{"compound": "tetragonal tungstic oxide", "space_group": "P4/nmm, tetragonal", "system": "neutral oxygen-site vacancy (VO) (next to 2 W), (001) biaxial strain ε = -1%, 32-atom cell, O-rich limit", "method": "revTPSS", "remark": "doubtful: it includes the strain energy of another functional's geometry", "formation energy [eV]": 3.65}
{"compound": "monoclinic ordered In0.75Ga0.25Te0.5Se0.5", "space_group": "Cm, monoclinic", "system": "nanosheet, 1L", "method": "PBE0@PBE", "calculated lowest direct bandgap [eV]": 2.604}
{"compound": "trigonal Cd3S2Se", "space_group": "P3m1, trigonal", "system": "neutral sulfur-site vacancy (VS) (site 4 of 4), 36-site supercell, all Δμ = 0 relative to the elemental phases", "method": "LDA", "remark": "doubtful: it includes the strain energy of another functional's geometry", "formation energy [eV]": 3.38}
{"compound": "TiMoSe4", "space_group": "P-6m2", "system": "As substituting for Se (next to 3 Mo), 25% As", "method": "LDA", "electronic density of states near the Fermi level (within about 0.4 eV) [states/eV per atom]": 0.669}
{"compound": "In3GaSe3S", "space_group": "P3m1", "system": "Cd substituting for In (site 1 of 3), under +3% of biaxial strain in the (0001) plane (on the ordered crystal's own axes), 1 in 12", "method": "PBE+D3", "remark": "doubtful: it includes the strain energy of another functional's geometry", "ΔE_sub [eV]": 0.75}
{"compound": "orthorhombic titanium(III) oxychloride (TiOCl)", "space_group": "Pmmn, orthorhombic", "system": "nanosheet, number of layers: 2", "method": "r2SCAN+D3(BJ)", "cleaving energy [J m-2]": 0.31}
{"compound": "cubic copper diselenide (CuSe2)", "space_group": "Pa-3, cubic", "method": "GGA-PBEsol", "formation energy from the elements [eV per atom]": -0.11, "observed": "CuSe2 (Pnnm): formation enthalpy = -0.149 eV per atom (at 298 K, by calorimetry)"}
{"compound": "monoclinic ordered Cs2SiAs1.5P0.5", "space_group": "Cm, monoclinic", "method": "MACE-MPA-0 (machine-learned potential)", "average volume per atom [Å3/atom]": 35.0}